Task: estimate the SOGGA result for Sc5Sb4Se in I4/m, no. 87.
Answer: DOS near EF (about ±0.2 eV) 0.282 states/eV per atom

Task: estimate the DFT (LDA) result for Ti3MoRu3Co in P4mm (+3% biaxial strain in the (100) plane, other dimensions held).
Answer: DOS near EF (about ±0.2 eV) 0.727 states/eV per atom, spin polarisation of the electronic states near the Fermi level -13.87 % and maximum local spin moment 1.099 Bohr magnetons

Task: estimate the vdW-DF-C09 result for CdSbP in R3m, no. 160.
Answer: DOS near EF (about ±0.2 eV) 0.370 states/eV per atom and mean Fermi velocity ⟨vF⟩ 8.529 10⁵ m/s

Task: estimate the vdW-DF-C09 result for V2Se3 in C2/m, no. 12 (ε = +1.6% along [010], all other strain components zero) (remark: doubtful: the average over energy may be far from the value at the Fermi level itself, and can even change the other way).
Answer: DOS near EF (about ±0.2 eV) 0.448 states/eV per atom

Task: estimate the LDA (VWN) result for BiI in F-43m, no. 216.
Answer: DOS near EF (about ±0.2 eV) 1.177 states/eV per atom and mean Fermi velocity ⟨vF⟩ 3.586 10⁵ m/s

Task: estimate the DFT-PBEsol result for PdAuSn6 in R-3, no. 148.
Answer: DOS near EF (about ±0.2 eV) 0.429 states/eV per atom

Q: What does DFT-PBEsol give for Au3AgIn4 in R3, no. 146?
A: The DOS near EF (about ±0.2 eV) is 0.277 states/eV per atom.

Q: What does HISS give for Fe4Ni3Mn in Pmmm, no. 47 (remark: doubtful: it relaxed to a cell whose proportions differ from the given one's by over 8%)?
A: The DOS near EF (about ±0.2 eV) is 0.265 states/eV per atom, the spin polarisation of the electronic states near the Fermi level is -19.68 % and the maximum local spin moment is 4.124 Bohr magnetons.

Q: What does DFT-PBEsol give for TiCo2PtSi5 in P3m1, no. 156?
A: The DOS near EF (about ±0.2 eV) is 0.453 states/eV per atom.

Task: estimate the DFT (r2SCAN) result for Hf3NbRu3Co in Amm2, no. 38 (lattice parameters set to Ti3NbRu3Co values).
Answer: DOS near EF (about ±0.2 eV) 0.690 states/eV per atom

Q: What does vdW-DF2 give for Na3RhO4 in I4/mmm?
A: The DOS near EF (about ±0.2 eV) is 0.550 states/eV per atom, the spin polarisation of the electronic states near the Fermi level is 94.85 % and the maximum local spin moment is 0.982 Bohr magnetons.

Q: What does DFT (r2SCAN) give for ScZr2Au3Al3 in Amm2, no. 38 ((001) biaxial strain, ε = -1%)?
A: The DOS near EF (about ±0.2 eV) is 0.353 states/eV per atom, the strain energy Es is 2.558 meV/atom and the mean in-plane normal stress in the tension-positive convention is -2.318 GPa.

Task: estimate the optB88-vdW result for In4BAs3Sb2 in Cm, no. 8 (lattice parameters set to Ga4BAs3Sb2 values).
Answer: DOS near EF (about ±0.2 eV) 0.025 states/eV per atom

Q: What does mBEEF give for Hf3S in P6322?
A: The DOS near EF (about ±0.2 eV) is 0.511 states/eV per atom.

Task: estimate the DFT (r2SCAN) result for Ru2CoPt4Cu in P4/mmm, no. 123.
Answer: DOS near EF (about ±0.2 eV) 0.896 states/eV per atom, spin polarisation of the electronic states near the Fermi level -17.55 % and maximum local spin moment 2.267 Bohr magnetons

Task: estimate the SOGGA result for Mg3Pd4Ga2 in P-3m1, no. 164.
Answer: DOS near EF (about ±0.2 eV) 0.367 states/eV per atom

Task: estimate the DFT-PBEsol result for Mg5Zr3 in I4/mmm, no. 139.
Answer: DOS near EF (about ±0.2 eV) 0.991 states/eV per atom

Task: estimate the AM05 result for Sc4RuCo in I422 (at 8 GPa).
Answer: DOS near EF (about ±0.2 eV) 1.014 states/eV per atom

Task: estimate the WC result for Cu8Al in C2/m, no. 12 (remark: doubtful).
Answer: DOS near EF (about ±0.2 eV) 0.306 states/eV per atom

Task: estimate the HISS result for Pu2Pt2Sn in P4/mbm, no. 127.
Answer: DOS near EF (about ±0.2 eV) 0.417 states/eV per atom, spin polarisation of the electronic states near the Fermi level 32.78 % and maximum local spin moment 4.762 Bohr magnetons

Task: estimate the hybrid DFT (HSE06) result for NbBSe in R-3m, no. 166.
Answer: DOS near EF (about ±0.2 eV) 0.151 states/eV per atom

Q: What does DFT-PBEsol give for Pr2Fe2O3Se2 in I4/mmm, no. 139 ((001) biaxial strain, ε = -3%) (remark: doubtful)?
A: The DOS near EF (about ±0.2 eV) is 2.154 states/eV per atom and the strain energy Es is 14.07 meV/atom.

Q: What does r2SCAN+SOC give for SrPd2AsP3 in Imm2, no. 44?
A: The DOS near EF (about ±0.2 eV) is 0.163 states/eV per atom.

Task: estimate the LDA (VWN) result for B19 TiAu in Pmma, no. 51 (ε = +1.5% along [010], all other strain components zero).
Answer: DOS near EF (about ±0.2 eV) 1.206 states/eV per atom, mean Fermi velocity ⟨vF⟩ 2.523 10⁵ m/s, spin polarisation of the electronic states near the Fermi level 4.76 % and maximum local spin moment 0.432 Bohr magnetons
Experimentally, TiAu (Pmma) has an ordered moment of 0.15 μB (for Ti, at 2 K, by neutron diffraction, on a polycrystal).